First-principles data

Within r2SCAN, a (011)-oriented surface of orthorhombic Sr$_{2}$VO$_{4}$I (Pbcm, orthorhombic) is found to have an E$_{surf}$ of 0.5 J m⁻².
Within r2SCAN, orthorhombic Ti$_{2}$BN (Cmcm, orthorhombic) is found to have a bulk modulus K of 250 GPa.
Within HSE06, tetragonal SnF$_{4}$ (I4/mmm, tetragonal) is found to have a theoretical E$_{g}$^dir of 5.84 eV.
Within HSE06, triclinic RuP$_{4}$O$_{11}$ (P$\bar{1}$, triclinic) is found to have a theoretical E$_{g}$^dir of 3.70 eV and a theoretical E$_{g}$^SOC of 3.64 eV.
Within r2SCAN, Sr5Ir16O32 (Cm) (remark: the magnetic order is undecided) is found to have a net magnetization of 0.0 μB per atom.
Within r2SCAN, the (01-18) surface of Sc2ZrWRu4 (R-3m) is found to have an E$_{vac}$ − E$_{F}$ of 4.2 eV.
Within HSE06, rhombohedral C$_{4}$HB$_{3}$N$_{3}$ (R$\bar{3}$m, rhombohedral) is found to have a theoretical E$_{g}$^dir of 3.99 eV.
rhombohedral Ta$_{20}$N$_{19}$ (R$\bar{3}$m, rhombohedral) was studied in r2SCAN, where its cell volume per atom equals 11 Å³ per atom.
The (01-12) surface of KBa6CaBi3Te3 (R3) was studied in r2SCAN+rVV10 (remark: may be polar), where its E$_{surf}$ equals 0.6 J m⁻².
Within r2SCAN+rVV10, rhombohedral Ba$_{2}$Sr$_{2}$ZnTiSb$_{2}$O$_{12}$ (R$\bar{3}$, rhombohedral) is found to have a formation energy of -2.7 eV/atom.
triclinic Zn$_{16}$Sn$_{8}$Si$_{8}$BiP$_{31}$ (P1, triclinic) was studied in r2SCANh, where its cell volume per atom equals 21 Å³ per atom.
cubic Zr$_{15}$N$_{16}$ (Im$\bar{3}$m, cubic) was studied in r2SCAN, where its cell volume per atom equals 12 Å³ per atom.
A (11$\bar{2}$1)-oriented surface of trigonal YAl$_{3}$Te$_{6}$ (P$\bar{3}$1c, trigonal) was studied in r2SCAN+rVV10, where its E$_{surf}$ equals 0.4 J m⁻².
CsRuIr3As4 (Pma2) was studied in r2SCAN, where its formation energy equals -0.5 eV/atom.
Ti2PdHg (P4/nmm) was studied in r2SCAN, where its formation energy equals -0.3 eV/atom.
In the lab, Hg3Te2Br2 (I213) shows a volume of 31.01 Å³/atom (diffraction). Within r2SCAN+rVV10, cubic Hg$_{3}$Te$_{2}$Br$_{2}$ (I2$_{1}$3, cubic) is found to have a cell volume per atom of 31 Å³ per atom.
A (001)-oriented surface of monoclinic NaLi$_{3}$Rh$_{2}$O$_{6}$ (C2/m, monoclinic) was studied in r2SCAN, where its E$_{surf}$ equals 0.9 J m⁻².
Within learned potential, on a structure that it relaxed and DFT didn't, a (0001)-oriented surface of trigonal KNb$_{12}$C$_{8}$Se$_{8}$ (P$\bar{3}$m1, trigonal) is found to have a machine-learning force field (MLFF) adsorption energy ΔE$_{ads}$ of H at a geometry relaxed only with the MLFF of 0.95 eV, a MLIP adsorption energy of OH at the MLIP-relaxed geometry, without DFT relaxation of 1.70 eV and a MLIP adsorption energy of H$_{2}$O at the MLIP-relaxed geometry, without DFT relaxation of -0.78 eV.
Within r2SCAN, a (101)-oriented surface of tetragonal PbO (I4$_{1}$/a, tetragonal) is found to have an E$_{surf}$ of 0.3 J m⁻².
Within r2SCAN+rVV10, rhombohedral K$_{3}$La$_{4}$InSe$_{8}$ (R$\bar{3}$m, rhombohedral) is found to have a density of 4.65 g/cm3, an E$_{compound}$ − E$_{competing}$ phases of 29 meV/atom and a cohesion energy of 4.70 eV/atom.
Within r2SCAN+rVV10, trigonal TlSbO$_{3}$ (P$\bar{3}$1c, trigonal) is found to have a bulk modulus K of 43 GPa.
tetragonal Hf$_{4}$N$_{5}$ (I4/m, tetragonal) was studied in a learned potential, on a structure that the potential relaxed and DFT didn't, where its volume after relaxation with a machine-learning interatomic potential instead of DFT equals 12.51 Å³ per atom, its MLIP formation energy (MLIP-relaxed structure, no DFT relaxation) equals -1.776 eV/atom and its MLIP energy above competing phases (MLIP-relaxed structure, no DFT relaxation) equals 41 meV/atom.
AgIn3Sb2Te2 (P-4m2) was studied in HSE06+D3, where its formation energy equals -0.2 eV/atom.
rhombohedral Y$_{3}$PdAu (R3, rhombohedral) was studied in r2SCAN, where its formation energy equals -0.7 eV/atom.